Calculated properties

| Crystal | Space group | System | measured | Theory | Remark | Result |
|---|---|---|---|---|---|---|
| NbTe | P63/mmc | +1% biaxial strain in the (11-20) plane | - | DFT-r2SCAN | - | lattice constant a 4.565 Å; lattice constant c 5.327 Å; density 7.693 g/cm³; mean distance to the nearest neighbour 2.800 Å; shortest distance from Nb to its first shell of neighbours 2.664 Å; longest distance from Nb to its first shell of neighbours 2.953 Å |
| C$_{4}$H$_{8}$N$_{3}$O$_{4}$As | No. 1 | - | - | rVV10 | - | bulk modulus 21 GPa |
| GaS | R-3m | -1.2% uniaxial strain along [11-20] | - | TASK | - | mean electron mass 0.56 electron masses |
| TeAsI | No. 156 | - | - | r2SCAN+D3(BJ) | doubtful: two programs disagree under rev-vdW-DF2 | mean electron mass 0.87 electron masses |
| Hf$_{2}$S$_{3}$ | No. 12 | - | - | mBEEF | - | computed band gap 0.00 eV |
| Mg$_{4}$Sb$_{2}$N | No. 139 | - | - | HSE03 | - | density of states within about 0.2 eV of the Fermi level 0.323 states/eV per atom |
| LuAlO$_{3}$ | No. 160 | fixed BiAlO$_{3}$ cell | unstrained LuAlO3 (Pnma): refractive index = 1.94 (single crystal, at 365 nm, Ce-activated) | rSCAN | - | onset of strong absorption (10 per μm) 5.680 eV; reflectance at 589 nm 11.59 %; refractive index at 589 nm 2.033; extinction coefficient at 589 nm 0.000; refractive index at 193 nm 2.788; extinction coefficient at 193 nm 0.771 |
| CdSc$_{2}$S$_{4}$ | No. 166 | - | - | rSCAN | doubtful | hole mass (harmonic mean over directions) 0.975 m_e |
| Cu$_{2}$ZnGeSe$_{4}$ | No. 5 | - | Cu2ZnGeSe4 (I-42m): volume = 21.73 Å³/atom (diffraction) | DFT-PBEsol | - | volume 21.5 Å³ per atom |
| K$_{5}$BiO$_{5}$ | No. 12 | - | - | TASK | - | computed smallest direct gap 1.890 eV |
| In$_{4}$Ga$_{3}$P$_{5}$Bi$_{2}$ | No. 160 | - | - | PET-OMat-S (machine-learned potential) | - | lowest optical phonon at the zone centre (negative if imaginary) -34.81 cm⁻¹ |
| ZnTl$_{3}$AsSe$_{4}$ | No. 1 | -0.5% biaxial strain parallel to (001) | - | DFT-r2SCAN | - | volume 29.0 Å³ per atom |